DFT results

C4H5BrN2O in #2 / DFT-LDA / cell volume per atom 10.0 Å3/atom; vs measured: volume = 11.53 Å³/atom (293 K, diffraction)
ordered InAl0.5Ga0.5Se3 in #1, +1.5% uniaxial strain along [001] / HSE06 hybrid DFT / cell volume per atom 27.9 Å3/atom
YTaO4 in #115, at 10 GPa / SevenNet-0 (machine-learned potential) / cell volume per atom 11.0 Å3/atom; vs measured: YTaO4 (P2/c) at ambient pressure: volume = 12.25 Å³/atom (diffraction)
layered LiTiS2 in #164 / DFT (PBEsol) / cell volume per atom 15.2 Å3/atom; vs measured: volume = 16.03 Å³/atom (diffraction)
NaZr3O6 in Cm / r2SCAN meta-GGA / cell volume per atom 12.9 Å3/atom
Ge7S2SeTe4 in #160 / r2SCAN meta-GGA / cell volume per atom 25.2 Å3/atom
Ta2MoAl8Ni in #156 / DFT (PBEsol) / cell volume per atom 14.8 Å3/atom
KAuCl4 in #14, +2.4% uniaxial strain along [010] / r2SCAN meta-GGA / cell volume per atom 28.5 Å3/atom; vs measured: unstrained KAuCl4 (P21/c): volume = 27.61 Å³/atom (diffraction)